DFT results

DFT (r2SCAN) run on YPt2Sn [#194] finished: energy of formation = -1.08 eV/atom
DFT (r2SCAN) run on GaSbO4 [#14] finished: bulk modulus = 205 GPa
r2SCAN+rVV10 run on RbTlSiS3 [#12] finished: density = 4.14 g/cm³, energy above competing phases = -7 meV/atom, cohesive energy = 3.89 eV/atom
hybrid DFT (HSE06) run on Ta3N5 [Cmcm] finished: net moment = 0.00 μB/atom
DFT (r2SCAN) run on Sc3Ru2Au [P4/mmm], (001) surface finished: surface energy = 1.44 J/m2
DFT (r2SCAN) run on Hf3SnO8(010) surface [#3] finished: surface energy = 1.48 J/m2
Meep, on r2SCAN run on Cu3AsTe4 [#121] finished: wire-grid extinction ratio at 193 nm = 19.5 dB, wire-grid transmittance at 193 nm = 29 %
r2SCAN+U run on warwickite-type MgFeO(BO3), (210) slab finished: ionization energy = 6.27 eV
DFT (r2SCAN) run on BeSiAsP(221) surface [#9] finished: surface energy = 1.16 J/m2
hybrid DFT (HSE06) run on Ga2SiS [#115] finished: calculated band gap = 1.04 eV
hybrid DFT (HSE06) run on 15R-ZnS [#160] finished: calculated band gap = 3.48 eV; vs measured: ZnS (sphalerite, F-43m): band gap = 3.6 eV (at Γ)
harmonic phonons in HSE06 (as a correction to r2SCAN's) run on cubic BaZrO3 [Pm-3m] finished: lowest optical phonon at Γ (negative if imaginary) by HSE06 = 100 cm⁻¹, highest phonon at Γ without the LO shift by HSE06 = 496 cm⁻¹, lowest phonon among the waves that double the cell (negative if imaginary) by HSE06 = -21 cm⁻¹, most imaginary phonon (negative, or 0 if there is none) by HSE06 = -21 cm⁻¹, highest phonon by HSE06 = 811 cm⁻¹; vs measured: highest zone-centre phonon = 516 cm⁻¹ (cubic perovskite, single crystal, infrared reflectivity with Kramers-Kronig analysis)
DFT (r2SCAN) run on NaBiTe2 [#166] finished: net moment = 0.00 μB/atom
DFT (r2SCAN) run on Ba6ZrO8(111) surface [#225] finished: surface energy = 0.67 J/m2
r2SCAN+rVV10 run on Sr3N2 [#206] finished: volume = 22.7 Å³/atom
DFT (r2SCAN) run on MoGeSi [#153] finished: rise of the highest Raman-active line for 1% of linear compression = 15.7 cm⁻¹